Computed values

molybdenum phosphide (space group P6₃/mmc, no. 194), under uniaxial strain of +3% in the [11̄00] direction by DFT-PBEsol => average volume per atom 14 Å3/atom; vs experimental value: unstrained MoP (P-6m2): volume = 14.35 Å³/atom (diffraction)
Al₅C₃N (space group P6₃/mmc, no. 194), under uniaxial strain of -1% in the [0001] direction by PBE0@PBE => computed VBM–CBM gap 3.1 eV; vs experimental value: unstrained Al5C3N (alloy, P63/mmc): band gap = 2.2 eV
HfZr2TaN4 (space group P3m1), -0.5% biaxial strain in the (0001) plane by PET-OMAD-S (machine-learned potential) => ΔE vs. the undeformed cell 0.998 meV/atom, direction-averaged in-plane stress σip (positive for tension) -2.712 GPa
beryllium lead fluoride (BePbF₄) (space group Pnma, no. 62) by RPBE => electron band mass 0.78 m_e
VSi (space group Cmmm) by DFT-PBE (remark: without LO-TO splitting) => highest Γ-point phonon frequency 420 cm^-1
CdTiO2S (space group P4/mmm) by DFT-PBEsol => length of lattice vector a 3.767 Å, c-axis length 5.091 Å, density 5.155 g/cc, nearest-neighbor distance averaged over all atoms 2.172 Å
WMoS3Te (space group P3m1), +1.5% biaxial strain in the (0001) plane by PET-OMAD-S+D3(BJ) (machine-learned potential) => average volume per atom 18 Å3/atom
TaIrV (space group Pnma) by DFT-PBEsol => computed VBM–CBM gap 0.0 eV
C14 TiZn₂ (space group P6₃/mmc, no. 194), biaxially strained by -1.5% in the (0001) plane by DFT-PBEsol => relative change in the (0001) interplanar spacing 0.944 %
As (space group Pm-3m) by SCAN => average volume per atom 20 Å3/atom; vs experimental value: As (R-3m): volume = 21.33 Å³/atom (78 K, diffraction)
W2Ru2GeSi7 (space group Pm) by MACE-MPA-0 (machine-learned potential) => average volume per atom 13 Å3/atom
Pt₃S₄Se₂ (space group P3̄m1, no. 164) by PET-OMAD-S (machine-learned potential) (remark: doubtful: it includes the strain energy of another functional's geometry) => E_f -0.4 eV per atom
ZrWC (space group P3m1) by DFT-PBEsol => K0 231 GPa
C (space group Fd-3m), -1.5% biaxial strain in the (001) plane, other dimensions held by DFT-PBE (remark: without LO-TO splitting) => highest Γ-point phonon frequency 1333 cm^-1; vs experimental value: unstrained C (diamond, Fd-3m): highest zone-centre phonon = 1332 cm⁻¹ (single crystal, Raman)
silicon disulfide (space group P2₁/c, no. 14), biaxially strained by +1.5% in the (100) plane, cell otherwise fixed by revPBE+D3(BJ) (remark: without LO-TO splitting) => highest Γ-point phonon frequency 594 cm^-1; vs experimental value: unstrained SiS2 (bulk chain structure of edge-sharing tetrahedra, Ibam): highest zone-centre phonon = 630 cm⁻¹ (Raman)
Y2ScNb (space group Pmm2) by PET-OMat-S (machine-learned potential) => E_f 0.3 eV per atom
titanium dioxide (space group P6₂22, no. 180) by SevenNet-l3i5+D3(BJ) (machine-learned potential) => E_f -2.9 eV per atom; vs experimental value: TiO2 (phase not stated): formation enthalpy = -912 kJ/mol (rhombic form)
Ga₄Al₄NP₇ (space group Cm, no. 8) by DFT (LDA) (remark: doubtful: the gap is so narrow that the bands may be inverted) => reciprocal of the direction-averaged inverse hole effective mass 0.244 m_e
wurtzite indium phosphide (space group P6₃mc, no. 186) by BLYP => modulus of rigidity (Hill average) 29.42 GPa, Hill Young's modulus EH 73.34 GPa, elastic stiffness constant C11 91.66 GPa, elastic stiffness constant C12 31.96 GPa, elastic stiffness constant C13 20.65 GPa, elastic stiffness constant C33 103.7 GPa; vs experimental value: InP (F-43m): shear modulus = 34 GPa, Young's modulus = 86 GPa
δ-WN (space group P-6m2), +2.4% uniaxial strain along [1-100] by DFT-PBE (remark: without LO-TO splitting) => highest Γ-point phonon frequency 457 cm^-1
WSnS₂Te₂ (space group P6̄m2, no. 187), pressure: 6 GPa by DFT (LDA) => near-Fermi-level density of states (DOS, window half-width ≈ 0.2 eV) 0.376 states/eV per atom
Li₄TeSeO₈ (space group Amm2, no. 38), biaxially strained by +3% in the (001) plane, cell otherwise fixed by HSE06@PBE => computed VBM–CBM gap 4.4 eV
Mg₄Se₃S (space group Pm3̄m, no. 221) by GLLB-SC => computed smallest valence-to-conduction band gap at the same k-point 4.108 eV
rocksalt hafnium nitride, biaxially strained by +2.4% in the (001) plane, cell otherwise fixed by PET-OMat-S (machine-learned potential) => lowest ω_opt(Γ) (< 0 if imaginary) 415.4 cm^-1